DFT results

In the lab, unstrained Mn3N2 (I4/mmm) shows an ordered moment of 3.4 μB (for Mn, 11 K, neutron powder diffraction). Within HSE06, tetragonal Mn3N2 (#139) (uniaxial [001] strain of +3%) (remark: not the ground state) is found to have a largest spin moment on one atom of 3.428 μB.